{"formula": "Cu2HgGeTeSe3", "sg": "Cm, #8", "xc": "r²SCAN+rVV10", "average volume per atom [Å^3/atom]": 24.1}
{"formula": "Ti3Au2C2", "sg": "P-3m1", "xc": "r2SCAN meta-GGA", "average volume per atom [Å^3/atom]": 13.4}
{"formula": "ordered TlMg6Zn6Te6.5Se6.5", "sg": "P1, #1", "xc": "HSEsol", "average volume per atom [Å^3/atom]": 27.7}
{"formula": "SrCaYRuO6", "sg": "Pc, #7", "xc": "r2SCAN meta-GGA", "average volume per atom [Å^3/atom]": 13.2}
{"formula": "Ba2Ag5Ga3", "sg": "P-4m2", "xc": "r2SCAN meta-GGA", "average volume per atom [Å^3/atom]": 23.6}
{"formula": "SrTa2N4", "sg": "Pnma, #62", "xc": "r²SCAN+rVV10", "average volume per atom [Å^3/atom]": 12.4}
{"formula": "LuSc2Ge3", "sg": "Cmcm, #63", "xc": "r2SCAN meta-GGA", "average volume per atom [Å^3/atom]": 19.7}
{"formula": "MgNiRhIn", "sg": "F-43m, #216", "xc": "r2SCAN meta-GGA", "average volume per atom [Å^3/atom]": 15.0}
{"formula": "Sr5Nb2O10", "sg": "P1, #1", "xc": "r²SCAN+rVV10", "average volume per atom [Å^3/atom]": 14.8}
{"formula": "HfPtAs", "sg": "F-43m, #216", "xc": "r2SCAN meta-GGA", "average volume per atom [Å^3/atom]": 19.9}
{"formula": "Cr3Ru2Ge2", "sg": "P4/mmm", "xc": "r2SCAN meta-GGA", "average volume per atom [Å^3/atom]": 14.4}
{"formula": "LuPtB3", "sg": "Cmcm, #63", "xc": "r2SCAN meta-GGA", "average volume per atom [Å^3/atom]": 10.7}
{"formula": "ordered Na3Mg0.5Cd1.5SbO6", "sg": "P2, #3", "xc": "r2SCAN meta-GGA", "average volume per atom [Å^3/atom]": 12.2}
{"formula": "A15 Mo3Sn", "xc": "r2SCAN meta-GGA", "average volume per atom [Å^3/atom]": 16.5}
{"formula": "vanadium diboride", "sg": "I4_1/amd, #141", "xc": "r2SCAN meta-GGA", "average volume per atom [Å^3/atom]": 7.8, "experiment": "VB2 (P6/mmm): volume = 7.93 Å³/atom (295 K, diffraction)"}
{"formula": "ScO(IO3)", "sg": "Pnma, #62", "xc": "r²SCAN+D4", "average volume per atom [Å^3/atom]": 15.6}
{"formula": "MnSiTe3", "sg": "Cc, #9", "xc": "r2SCAN meta-GGA", "average volume per atom [Å^3/atom]": 31.2}
{"formula": "AuVO3", "sg": "Cmcm, #63", "xc": "r2SCAN meta-GGA", "average volume per atom [Å^3/atom]": 16.2}
{"formula": "CsCuSiS3", "sg": "P21/c", "xc": "r²SCAN+rVV10", "average volume per atom [Å^3/atom]": 26.6}
{"formula": "Ti9O17", "sg": "C2/m, #12", "xc": "r2SCAN meta-GGA", "average volume per atom [Å^3/atom]": 11.2, "experiment": "Ti9O17 (P-1): volume = 10.45 Å³/atom (diffraction)"}
{"formula": "Fe2MnSi", "sg": "Ama2", "xc": "r2SCAN meta-GGA", "average volume per atom [Å^3/atom]": 11.8, "experiment": "Fe2MnSi (Fm-3m): volume = 10.92 Å³/atom (diffraction)"}
{"formula": "Rb2CuNbTe4", "sg": "Fddd, #70", "xc": "r²SCAN+rVV10", "average volume per atom [Å^3/atom]": 36.1}
{"formula": "Cu2CdO4", "sg": "I4_1/a, #88", "xc": "r2SCAN meta-GGA", "average volume per atom [Å^3/atom]": 10.7}
{"formula": "ordered CdSe0.5S0.5", "sg": "I4_1/amd, #141", "xc": "r2SCAN meta-GGA", "average volume per atom [Å^3/atom]": 21.6}
{"formula": "ThZrSb", "sg": "P4/nmm, #129", "xc": "r2SCAN meta-GGA", "average volume per atom [Å^3/atom]": 27.2}
{"formula": "MgBe2Al2N4", "sg": "P-3m1, #164", "xc": "r2SCAN meta-GGA", "average volume per atom [Å^3/atom]": 8.8}
{"formula": "lanthanum oxide bromide", "sg": "P4/nmm, #129", "xc": "r2SCAN meta-GGA", "average volume per atom [Å^3/atom]": 21.9, "experiment": "volume = 21.07 Å³/atom (diffraction)"}
{"formula": "Y4O4NI", "sg": "P-3m1", "xc": "r²SCAN+rVV10", "average volume per atom [Å^3/atom]": 16.7}
{"formula": "Sc5Si4N5", "sg": "P4/mmm, #123", "xc": "r2SCAN meta-GGA", "average volume per atom [Å^3/atom]": 12.6}
{"formula": "LiAlNb2Se4Cl3", "sg": "R3", "xc": "optB86b-vdW", "average volume per atom [Å^3/atom]": 23.9}
{"formula": "BaCaSiO4", "sg": "P3, #143", "xc": "r2SCAN meta-GGA", "average volume per atom [Å^3/atom]": 14.6, "experiment": "BaCaSiO4 (P63mc): volume = 13.17 Å³/atom (diffraction)"}
{"formula": "Tl2Cd23Be5S30", "sg": "P1, #1", "xc": "r²SCANh", "average volume per atom [Å^3/atom]": 23.3}